Computed values

- triclinic BaZnP$_{2}$O$_{7}$ (P-1): B3LYP clamped-ion dielectric permittivity ε(∞) 2.66
- SrTa2O6 (Pnma): MS2 calculated band gap 3.6 eV [experimental value: band gap = 4.4 eV (powder, diffuse-reflection absorption spectroscopy)]
- rhombohedral CrF$_{3}$ (R-3c): DFT-PBEsol formation energy per atom -2.6 eV atom⁻¹ [experimental value: formation enthalpy = -277 kcal/mol (298 K)]
- EuMnO3 (Pnma): BLYP K$_{0}$ 148 GPa [experimental value: bulk modulus = 185 GPa (orthorhombic, 298 K, Birch-Murnaghan fit, K0' free, high-pressure synchrotron XRD)]
- Heusler Co$_{2}$FeGe: DFT-PBEsol local spin moment on Co 1.33 μB, local spin moment on Fe 2.75 μB [experimental value: ordered moment = 2.56 μB (for Fe, 5 K, powder neutron diffraction)]
- RhAs3 (Im-3): MS2 K$_{0}$ 131 GPa [experimental value: bulk modulus = 130 GPa (skutterudite)]
- γ′-Fe$_{4}$N (Pm-3m): MS2 formation energy per atom 0.0 eV atom⁻¹ [experimental value: formation enthalpy = -11.1 kJ/mol (γ', 298 K)]
- cubic AlN (F-43m): DFT (LDA) highest phonon frequency as q → 0 including the nonanalytic term 902 1/cm, ω$_{LO}$(Γ) 902 1/cm [experimental value: zone-centre LO phonon = 902 cm⁻¹ (zincblende)]
- defect chalcopyrite HgGa2Se4 (I-4): vdW-DF2 unit-cell parameter a 6.033 Å, lattice parameter c 11.308 Å [experimental value: a = 5.715, c = 10.78 Å (defect chalcopyrite, 298 K)]
- hexagonal SrFe$_{12}$O$_{19}$ (P6$_{3}$/mmc): r²SCANh cell volume per atom 11 Å3/atom [experimental value: volume = 10.39 Å³/atom (diffraction)]
- tetragonal LaCuOSe (P4/nmm), on the r2SCAN structure: DD-RSH-CAM with spin-orbit coupling calculated band gap 3.2 eV [experimental value: band gap = 2.8 eV (ZrCuSiAs type)]
- rhombohedral perovskite CsGeCl$_{3}$: r²SCANh cell volume per atom 33 Å3/atom
- rock-salt RbF (Fm-3m): LAK cell volume per atom 22 Å3/atom [experimental value: volume = 22.43 Å³/atom (diffraction)]
- tetragonal rutile SnO$_{2}$: MS2 K$_{0}$ 186 GPa [experimental value: bulk modulus = 205 GPa]
- tetragonal Na3SbS4 (P-421c): HSE06+D3 unit-cell parameter a 6.946 Å, lattice parameter c 7.077 Å [experimental value: a = 7.145, c = 7.277 Å (tetragonal)]
- fluorite-type AuGa$_{2}$: BLYP cell volume per atom 22 Å3/atom [experimental value: volume = 18.57 Å³/atom (diffraction)]
- zircon-type ScPO4 (I41/amd): r²SCAN0 (remark: the highest of several in any direction) ω$_{LO}$(Γ) 1252 1/cm
- orthorhombic NaAsSe$_{2}$ (Pbca), on the r2SCAN+rVV10 structure: HSE06 with spin-orbit coupling calculated lowest direct bandgap 1.62 eV [experimental value: NaAsSe2 (Pc): optical gap = 1.87 eV (roughly, from a Tauc plot that assumes a direct gap, at room temperature, by diffuse reflectance, on a powder)]
- hexagonal BaMnO$_{3}$ (P6$_{3}$mc): DFT-HSE06 calculated band gap 4.0 eV
- hexagonal Na$_{2}$O$_{2}$ (P-62m): vdW-DF-cx formation energy per atom -1.1 eV atom⁻¹ [experimental value: formation enthalpy = -510.9 kJ/mol (298 K)]
- braunite (Mn$_{7}$SiO$_{12}$): revTPSS local spin moment on Mn 3.95 μB
- Cs3Bi2Br9 (P-3m1): MS2 formation energy per atom -1.3 eV atom⁻¹
- ferroelectric LiTaO$_{3}$ (R3c): rev-vdW-DF2 cell volume per atom 11 Å3/atom [experimental value: volume = 10.56 Å³/atom (diffraction)]
- tetragonal LiGdF$_{4}$ (I4$_{1}$/a): r²SCANh (remark: in its own antiferromagnetic order) magnetization M 0.0 μB/atom
- AlB2-type MgB$_{2}$: MS2 (remark: the same as without the splitting, since it is a metal in MS2) highest phonon frequency as q → 0 including the nonanalytic term 733 1/cm
- orthorhombic Ba$_{3}$Er$_{2}$P$_{4}$S$_{16}$ (Pbcn): revPBE+D3 cell volume per atom 24 Å3/atom [experimental value: volume = 24.56 Å³/atom (293 K, diffraction)]
- zinc blende CdTe: SCAN cell volume per atom 35 Å3/atom [experimental value: volume = 34.01 Å³/atom (diffraction)]
- Heusler Pd$_{2}$HfAl (Fm-3m): RPBE unit-cell parameter a 6.479 Å [experimental value: a = 6.373 Å (polycrystal, powder X-ray diffraction)]
- AlB2-type CrB$_{2}$: HSEsol K$_{0}$ 259 GPa [experimental value: bulk modulus = 230 GPa (powder, high-pressure X-ray diffraction)]
- trigonal CaZn$_{2}$N$_{2}$ (P-3m1): optB88-vdW formation energy per atom -0.6 eV atom⁻¹
- rhombohedral Bi$_{2}$MnTe$_{4}$ (R-3m): revPBE+D3 (remark: D3 may have made this false; without LO-TO splitting) top zone-centre optical mode 156 1/cm
- half-Heusler TiPtSn: vdW-DF3-opt2 unit-cell parameter a 6.188 Å [experimental value: a = 6.16 Å (diffraction)]